Formula; Symmetry; Method; Atomic volume [Å³/atom]; expt.
Ba3Sc4O9; R-3m; DFT-r2SCAN; 14.4; -
RbAgHfTe₃; P2₁/m; DFT-HSE06; 33.2; volume 31.51 Å³/atom (diffraction)
YBiO3; R3c; r2SCAN+rVV10; 15.5; -
BaSbF₅; Pbcm; r2SCAN+rVV10; 16.9; volume 17.44 Å³/atom (diffraction)
Cu12Al3Si; P4/mmm; DFT-r2SCAN; 11.9; -
Th₅Ge₄As; Immm; DFT-r2SCAN; 28.1; -
Hf3InC2; P63/mmc; DFT-r2SCAN; 15.9; -
Li2CdTiO4; P2/c; HSEsol; 9.7; -